When TaNbP<sub>2</sub> (space group #7) is calculated with DFT (PBEsol), the volume per atom is 15.5 Å³/atom.
When monoclinic AlInGa₄Se₃S₃ (space group Cm) is calculated with PBE+D3(BJ), the volume per atom is 23.7 Å³/atom.
We ran PW91 on Pb<sub>4</sub>Te<sub>3</sub>Se (space group #221) and found that its volume per atom is 33.9 Å³/atom.
When Sb4SeTe5 (space group P-1) is calculated with revPBE+D3(BJ), the volume per atom is 29.9 Å³/atom.
When MgCdS<sub>2</sub> (space group #156) is calculated with r2SCAN+rVV10, the volume per atom is 23.8 Å³/atom.
We ran DFT (PBE) on zincite (zinc oxide) and found that its volume per atom is 12.3 Å³/atom. As measured, it has a volume of 11.90 Å³/atom (293 K, diffraction).
When AlB2-type titanium diboride is calculated with DFT (PBEsol), the volume per atom is 8.4 Å³/atom. When TiB2 (P6/mmm) is measured, the volume is 8.59 Å³/atom (diffraction).
We ran DFT (PBE) on AgPdAl2 (space group Fm-3m) and found that its volume per atom is 15.4 Å³/atom.
When SnGeO<sub>4</sub> (space group #119) is calculated with rigid-ion Morse (force field), the volume per atom is 11.7 Å³/atom.
We ran MACE-MPA-0 (machine-learned potential) on NaLiAg<sub>8</sub>Cl<sub>10</sub> (space group #2) and found that its volume per atom is 21.9 Å³/atom.
We ran SevenNet-l3i5 (machine-learned potential) on hexagonal LuYIr₆BC₃ (space group P6̄m2) and found that its volume per atom is 13.2 Å³/atom.
When wurtzite boron nitride is calculated with GFN1-xTB (tight binding), the volume per atom is 5.9 Å³/atom. As measured, BN (F-43m) has a volume of 5.91 Å³/atom (diffraction).